Calculated properties

GGA-PBEsol gives the tantalum vanadium nitride Ta5V3N6 (space group No. 12) a Debye temperature Θ_D from the average sound velocity of 545.6 K.
r²SCAN predicts that TaAsP (space group No. 13) (-0.8% strain applied along the [010] axis) has a V/N of 16.9 Å³ per atom.
r²SCAN gives Z-phase NbCrN a V/N of 11.1 Å³ per atom. In experiments on it, the volume is 11.36 Å³/atom (diffraction).
r²SCAN gives Li4LuSc3Te8 (space group C2/m) a hole effective mass (harmonic mean over directions) of 0.267 m_e.